{"formula": "CdZnSn2SbP3", "sg": "P1", "case": "at 8 GPa", "xc": "revPBE0+SOC", "calculated bandgap [eV]": 1.84}
{"formula": "Ca2MgS3 (calcium magnesium sulfide)", "sg": "Immm", "xc": "r2SCAN meta-GGA", "ε_s": 20.8}
{"formula": "YTaN2 (yttrium tantalum nitride)", "sg": "P63/mmc", "case": "with the lattice vectors of ScTaN2", "xc": "DFT (PBEsol)", "remark": "doubtful", "resistivity ρ at 300 K [μΩ cm]": 19.8}
{"formula": "intermetallic CoSn2", "sg": "I4/mcm", "experimental value": "volume = 18.42 Å³/atom (diffraction)", "xc": "r2SCAN meta-GGA", "mean atomic volume [Å³ per atom]": 18.0}
{"formula": "intermetallic Ti3Fe2Zn", "sg": "P4/mmm", "xc": "SevenNet-l3i5 (machine-learned potential)", "isotropic shear modulus μ (Hill approximation) [GPa]": 45.67, "Hill-averaged Young's modulus [GPa]": 124.0, "c11 [GPa]": 212.3, "c12 [GPa]": 119.4, "c13 [GPa]": 115.2, "c33 [GPa]": 184.0}
{"formula": "AlB2-type TiB2", "sg": "P6/mmm", "experimental value": "volume = 8.59 Å³/atom (diffraction)", "xc": "DFT (PBEsol)", "mean atomic volume [Å³ per atom]": 8.4}
{"formula": "TiSiO4", "sg": "Pnc2", "xc": "HISS+SOC", "calculated lowest direct bandgap [eV]": 5.257}
{"formula": "Rh4As4Se3S", "sg": "R3", "xc": "DFT (PBEsol)", "bulk modulus [GPa]": 155}
{"formula": "FeNiP (iron nickel phosphide)", "sg": "P-62m", "xc": "MS0", "calculated bandgap [eV]": 0.00}
{"formula": "Cu4TiTe4 (copper titanium telluride)", "sg": "I-42m", "xc": "r2SCAN meta-GGA", "electron effective mass [mₑ]": 0.81}
{"formula": "titanite-type CaGe2O5", "sg": "C2/c", "experimental value": "CaGe2O5 (P1): volume = 11.28 Å³/atom (diffraction)", "xc": "SevenNet-0 (machine-learned potential)", "mean atomic volume [Å³ per atom]": 11.9}
{"formula": "CsK4H5 (cesium potassium hydride)", "sg": "C2/m", "xc": "sX-LDA", "calculated bandgap [eV]": 3.20}
{"formula": "cubic perovskite SrSiO3", "case": "under uniaxial strain of -0.8% in the [110] direction", "xc": "r2SCAN meta-GGA", "remark": "without LO-TO splitting", "highest phonon wavenumber at q = 0 (without LO–TO splitting) [cm^-1]": 649}
{"formula": "intermetallic CaLaYAg", "sg": "P4mm", "xc": "WC", "DOS near E_F (about ±0.2 eV) [states/eV per atom]": 1.204}
{"formula": "Ag3UO4 (silver uranium oxide)", "sg": "I4/mmm", "xc": "TASK", "largest local magnetic moment (spin contribution) [μB]": 1.172}
{"formula": "AlBiCl6 (aluminum bismuth chloride)", "sg": "P312", "xc": "MN12-SX", "calculated lowest direct bandgap [eV]": 4.734}
{"formula": "Na3SbS4", "sg": "P-43m", "xc": "DFT (PBEsol)", "remark": "doubtful", "hole eff. mass (directional harmonic avg.) [mₑ]": 2.630}
{"formula": "Rb2CaMgSb2 (rubidium calcium magnesium antimonide)", "sg": "P-4m2", "xc": "DFT (PBEsol)", "isotropic shear modulus μ (Hill approximation) [GPa]": 11.97, "Hill-averaged Young's modulus [GPa]": 30.20, "c11 [GPa]": 43.85, "c12 [GPa]": 9.26, "c13 [GPa]": 13.15}
{"formula": "BaPdGe3 (barium palladium germanide)", "sg": "I4mm", "xc": "HISS", "mean atomic volume [Å³ per atom]": 21.5}
{"formula": "intermetallic VAg", "sg": "P4/nmm", "case": "at 16 GPa", "xc": "HSE12s", "mean atomic volume [Å³ per atom]": 14.1}
{"formula": "intermetallic LaHf2Ga2", "sg": "I4/mmm", "xc": "DFT (PBEsol)", "mean atomic volume [Å³ per atom]": 22.5}
{"formula": "InAlTe3 (indium aluminum telluride)", "sg": "P21/m", "case": "+3.6% shear, axes [010] and [001]", "xc": "HSE06+D3", "frequency of the lowest Γ-point optical mode (negative values denote imaginary frequencies) [cm^-1]": 15.20}
{"formula": "Ruddlesden-Popper Sr2MnO4", "experimental value": "volume = 12.80 Å³/atom (diffraction)", "xc": "HSE06 hybrid DFT", "remark": "not the ground state", "mean atomic volume [Å³ per atom]": 12.7}
{"formula": "Cs4Li4Te3Se", "sg": "I4mm", "xc": "HSE06 hybrid DFT", "calculated bandgap [eV]": 3.06}
{"formula": "intermetallic Rh2ZnIn", "sg": "P4/mmm", "case": "(110)-plane biaxial strain: +2%", "xc": "r2SCAN meta-GGA", "mean atomic volume [Å³ per atom]": 15.2}
{"formula": "intermetallic TaV5Pd4", "sg": "Cmmm", "xc": "r²SCAN+SOC", "formation energy from the elements [eV/atom]": -0.19}
{"formula": "ZnSb2S", "sg": "R3m", "xc": "rVV10", "c33 [GPa]": 33.21, "c44 [GPa]": 8.06, "ν (Hill average)": 0.296}
{"formula": "Ge3S2Se", "sg": "Cmcm", "xc": "optB88-vdW", "electron effective mass [mₑ]": 0.18}
{"formula": "EuY2O4I", "sg": "P4/mmm", "xc": "DFT (PBEsol)", "c44 [GPa]": 4.98, "largest local magnetic moment (spin contribution) [μB]": 6.069, "ν (Hill average)": 0.330}
{"formula": "cubic perovskite CsMgCl3", "sg": "Pm-3m", "xc": "DFT (PBEsol)", "electron effective mass [mₑ]": 0.35}
{"formula": "CuSn", "sg": "P6/mmm", "xc": "AM05", "frequency of the lowest Γ-point optical mode (negative values denote imaginary frequencies) [cm^-1]": 25.80}
{"formula": "Ta2WO8 (tantalum tungsten oxide)", "sg": "Cm", "case": "with the lattice vectors of V2WO8", "xc": "DFT (PBEsol)", "remark": "without LO-TO splitting", "highest phonon wavenumber at q = 0 (without LO–TO splitting) [cm^-1]": 1127}